{"compound": "tetragonal Fe6PtCo", "space_group": "#123", "system": "-3% biaxial strain parallel to (110)", "method": "MS2", "calculated bandgap energy [eV]": 0.00}
{"compound": "monoclinic InAlSe3", "space_group": "#8", "method": "SevenNet-l3i5+D3(BJ) (machine-learned potential)", "isotropic shear modulus μ (Hill approximation) [GPa]": 19.81, "polycrystalline Young's modulus (Hill) [GPa]": 52.65, "Voigt-Reuss-Hill Poisson ratio ν_VRH": 0.329, "longitudinal sound velocity vl (polycrystalline) [km/s]": 3.856, "isotropic aggregate VS [km/s]": 1.946, "Debye temperature ΘD from the average sound velocity [K]": 225.1}
{"compound": "orthorhombic GeZrTi2O8", "space_group": "#44", "method": "PBEsol", "electron band mass [m_e]": 0.88}
{"compound": "fluorite CdF2", "space_group": "#225", "system": "(111) biaxial strain, ε∥ = +2.4%, ε⊥ = 0", "method": "PBE", "nearest-neighbor distance averaged over all atoms [angstrom]": 2.381, "shortest F–neighbor distance in the first coordination shell [angstrom]": 2.381, "longest F–neighbour distance in the first coordination sphere [angstrom]": 2.428}
{"compound": "rhombohedral Ni3TeO6", "space_group": "#146", "method": "HSE06", "remark": "not the ground state", "largest local magnetic moment (spin contribution) [μ_B]": 1.702, "measured": "ordered moment 2.03 μB (for Ni, neutron powder diffraction)"}
{"compound": "tetragonal Pb2TiSnO6", "space_group": "#123", "method": "HSEsol", "calculated lowest direct bandgap [eV]": 2.965}
{"compound": "tetragonal BaTiO3", "space_group": "P4mm", "system": "-3% biaxial strain in the (100) plane", "method": "LDA", "remark": "doubtful; without LO-TO splitting", "highest-frequency Γ mode without LO–TO splitting [1/cm]": 552, "measured": "unstrained BaTiO3 (P4mm): highest zone-centre phonon 515 cm⁻¹ (single crystal, Raman)"}
{"compound": "orthorhombic Mo5B6", "space_group": "#65", "system": "+1.5% biaxial strain parallel to (001)", "method": "MACE-MPA-0 (machine-learned potential)", "cell volume per atom [A^3/atom]": 10.1}
{"compound": "trigonal Cs2PtGe2", "space_group": "#164", "method": "MS2", "electron band mass [m_e]": 0.20}
{"compound": "HfZr2CN2", "space_group": "I4mm", "method": "PBE", "bulk resistivity × MFP, c direction [10⁻¹⁶ Ω m²]": 19.03}
{"compound": "NbMoN2", "space_group": "P-6m2", "system": "at 5 GPa", "method": "MACE-MPA-0 (machine-learned potential)", "cell volume per atom [A^3/atom]": 10.3}
{"compound": "orthorhombic Pt3NiCu8", "space_group": "#47", "system": "uniaxial [100] strain of +1.5%", "method": "r²SCAN+rVV10", "electronic density of states near the Fermi level (within about 0.4 eV) [states/eV per atom]": 0.549}
{"compound": "rock-salt BaS", "system": "ε = +2% along [001], all other strain components zero", "method": "GW (G0W0@PBE)", "calculated bandgap energy [eV]": 3.43, "measured": "unstrained BaS (Fm-3m): band gap 3.78 eV"}
{"compound": "monoclinic VSn2S2Se4", "space_group": "#8", "system": "+0.75% biaxial strain parallel to (001)", "method": "PBE+D3(BJ)", "net magnetic moment μ [μB/atom]": 0.12}
{"compound": "tetragonal Sr2AsH", "space_group": "#123", "method": "r²SCAN", "remark": "doubtful", "electronic density of states near the Fermi level (within about 0.2 eV) [states/eV per atom]": 0.024}
{"compound": "Mg3Ge2O7", "space_group": "Cmc21", "method": "PBEsol", "ρ [g/cc]": 4.778, "nearest-neighbor distance averaged over all atoms [angstrom]": 1.919, "unit cell dimension a [angstrom]": 17.51, "unit cell dimension b [angstrom]": 5.031, "cell parameter along the c axis [angstrom]": 5.210, "mean distance between the germanium site and the 6 closest atoms [angstrom]": 1.913}
{"compound": "trigonal Sc2MnGeTe5", "space_group": "#156", "method": "r²SCAN", "remark": "doubtful: it includes the strain energy of another functional's geometry", "formation energy per atom [eV atom⁻¹]": -0.88}
{"compound": "trigonal Hf2MoCN2", "space_group": "#164", "method": "SevenNet-0 (machine-learned potential)", "elastic modulus C44 [GPa]": 105.6, "Voigt-Reuss-Hill Poisson ratio ν_VRH": 0.384, "longitudinal sound velocity vl (polycrystalline) [km/s]": 5.685, "isotropic aggregate VS [km/s]": 2.468, "Debye temperature ΘD from the average sound velocity [K]": 368.7}
{"compound": "tetragonal ScPO4", "space_group": "#82", "method": "r²SCAN", "formation energy per atom [eV atom⁻¹]": -3.02}
{"compound": "trigonal Cu2GaAlO4", "space_group": "#164", "method": "r²SCAN", "isotropic shear modulus μ (Hill approximation) [GPa]": 76.28, "polycrystalline Young's modulus (Hill) [GPa]": 200.7, "elastic modulus C11 [GPa]": 286.0, "elastic modulus C12 [GPa]": 88.25, "elastic modulus C13 [GPa]": 100.4}
{"compound": "orthorhombic WMo", "space_group": "#65", "method": "PBEsol", "electronic density of states near the Fermi level (within about 0.2 eV) [states/eV per atom]": 0.547, "Fermi velocity averaged over the Fermi surface [10⁵ m/s]": 7.765}
{"compound": "hexagonal Hf5ZrN6", "space_group": "#189", "method": "PBE", "unit cell dimension a [angstrom]": 5.482, "cell parameter along the c axis [angstrom]": 5.459, "ρ [g/cc]": 12.48, "nearest-neighbor distance averaged over all atoms [angstrom]": 2.271, "shortest N–neighbor distance in the first coordination shell [angstrom]": 2.267, "longest N–neighbour distance in the first coordination sphere [angstrom]": 2.299}
{"compound": "Nb2TiVO8", "space_group": "Cmm2", "method": "r²SCAN", "calculated bandgap energy [eV]": 0.00}
{"compound": "rhombohedral Ag2BiPO6", "space_group": "#146", "method": "PW91", "remark": "doubtful", "electronic density of states near the Fermi level (within about 0.2 eV) [states/eV per atom]": 0.179}